At the GGA-PBEsol level, B2CLuNi2 (I4/mmm) shows a lattice parameter along the a axis of 3.431 Å, a lattice parameter c of 10.47 Å, a mass density of 8.783 g cm⁻³, a mean NN distance of 1.834 Å and a shortest interatomic distance of 1.490 Å. Measurements on it find a = 3.464, c = 10.631 Å (diffraction).
At the GGA-PBEsol level, tin substituting for gallium (Sn_{Ga}) (site 6 of 6) in ordered Ga0.75Al0.25P0.125As0.875 (P3m1) (1 of 18 replaced) shows a lattice parameter along the a axis of 4.000 Å, a lattice parameter c of 26.25 Å, an average nearest-neighbor distance at the 4-coordinate dopant site of 2.639 Å and a relative change in volume per atom of 1.518 %.
At the TPSS level, substitutional barium (Ba_{Ag}) in fcc Ag (dopant: Ba, 12.5%) (remark: doubtful: the average over energy may be far from the value at the Fermi level itself, and can even change the other way) shows a density of electronic states g(E) within roughly 0.4 eV on either side of the Fermi level of 0.318 states/eV per atom.
According to DFT-LDA, a neutral S vacancy (next to 3 In) in InGa3Se2S2 (P3m1) (32-atom cell, from the pure elements) (remark: doubtful: it includes the strain energy of another functional's geometry) has an energy of formation of 2.37 eV.
At the r²SCAN level, a neutral missing sodium atom (v_{Na}) in cubic antiperovskite ClNa3O (35-atom supercell, referenced to the pure elements) (remark: doubtful: it includes the strain energy of another functional's geometry) shows an energy of formation of 2.71 eV.
At the GGA-PBE level, GeMoSi (Pmn21) shows a density of electronic states g(E) within roughly 0.4 eV on either side of the Fermi level of 0.131 states/eV per atom.
At the GGA-PBE level, a (010) slab of N2O2WZr (Pc) (5.1 Å slab) shows a theoretical minimum direct band gap of 2.238 eV.
At the GGA-PBE level, phosphorus substituting for selenium (P_{Se}) (site 2 of 2) in ordered Cd0.5Zn0.5Se0.75Te0.25 (Pmm2) (1 of 12 replaced) shows a lattice parameter along the a axis of 4.215 Å, a unit-cell edge length b of 8.531 Å, a lattice parameter c of 6.160 Å, an average nearest-neighbor distance at the 4-coordinate dopant site of 2.413 Å and a relative change in volume per atom of -0.987 %.